HfGeO4 (space group Cmmm, #65), ε_[010] = +0.75%, uniaxial
functional: DFT (PBE)
maximum distance from Ge to its first-shell neighbors: 1.978 Å
average transverse strain: -0.044 %

zinc-blende SiGe (space group F-43m)
functional: PET-OMat-S (machine-learned potential)
cell volume per atom: 22.0 A^3/atom

Ge2Al2O5 (space group P-3m1, #164)
functional: rev-vdW-DF2
ρ: 4.612 g/cm³
mean nearest-neighbour (NN) spacing: 2.068 Å
cell length a: 2.988 Å
lattice constant c: 13.00 Å
average of the 3 shortest interatomic distances from the Al site: 1.841 Å

anti-NiAs-type NbN
functional: r2SCAN meta-GGA
D(E) averaged from about 0.2 eV below to about 0.2 eV above EF: 0.177 states/eV per atom
mean carrier speed at the Fermi energy: 4.522 10⁵ m/s

InBN2 (space group P3m1, #156)
functional: DFT-LDA
cell volume per atom: 10.2 A^3/atom

BiOI, nanosheet, uniaxial ε = +2% along the shortest lattice translation
functional: PBE0@PBE
theoretical energy band gap: 3.05 eV

Mg8S4Se3Te (space group P3m1, #156), +2.25% isotropic strain within the (0001) plane
functional: DFT (PBE)
cell length a: 4.267 Å
lattice constant c: 26.83 Å
ρ: 2.697 g/cm³
mean nearest-neighbour (NN) spacing: 2.534 Å
minimum first-shell coordination distance d_min of S: 2.449 Å
maximum distance from S to its first-shell neighbors: 2.556 Å

zinc-blende GaAs (space group F-43m, #216)
functional: DFT (PBE)
cell length a: 5.747 Å
ρ: 5.061 g/cm³
mean nearest-neighbour (NN) spacing: 2.489 Å
experiment: a = 5.653 Å (zincblende, table headed low temperature), density = 5.317 g/cm³ (zinc-blende, X-ray density from lattice constant)

Co3GeSnS2 (space group R-3m, #166), -1% isotropic strain within the (0001) plane
functional: PET-OMat-S (machine-learned potential)
cell volume per atom: 14.6 A^3/atom

Sr2GaMnO5F (space group Pmmm, #47), +4.5% shear, axes [100] and [001]
functional: DFT (PBEsol)
remark: not the ground state
largest atomic spin magnetic moment: 2.329 μB
ΔE vs. the undeformed cell: 8.285 meV per atom
shear stress: 5.217 GPa

SnGeO4 (space group Cmmm, #65), (001) in-plane biaxial strain of +1.5%, no out-of-plane cell relaxation
functional: DFT (PBEsol)
theoretical energy band gap: 0.64 eV

Mo5Co3Pt2 (space group P4/mmm, #123)
functional: MACE-MPA-0 (machine-learned potential)
compression modulus: 280 GPa

TiSSe, nanosheet
functional: DFT (PBEsol)
D(E) averaged from about 0.2 eV below to about 0.2 eV above EF: 0.246 states/eV per atom

MoNiAl2 (space group Fm-3m, #225)
functional: DFT (PBE)
remark: without LO-TO splitting
ω_max(Γ): 315 cm⁻¹

RuIr2NbO8 (space group Cmm2, #35), ε_[001] = -0.8%, uniaxial
functional: DFT (PBE)
D(E) averaged from about 0.4 eV below to about 0.4 eV above EF: 0.442 states/eV per atom
spin polarization P close to the Fermi level: -2.87 %
largest atomic spin magnetic moment: 0.268 μB
ΔE vs. the undeformed cell: 0.605 meV per atom
uniaxial stress (tension positive): -2.026 GPa

rock-salt SnSe (space group Fm-3m, #225)
functional: DFT-LDA
cell volume per atom: 25.6 A^3/atom
experiment: volume = 27.27 Å³/atom (diffraction)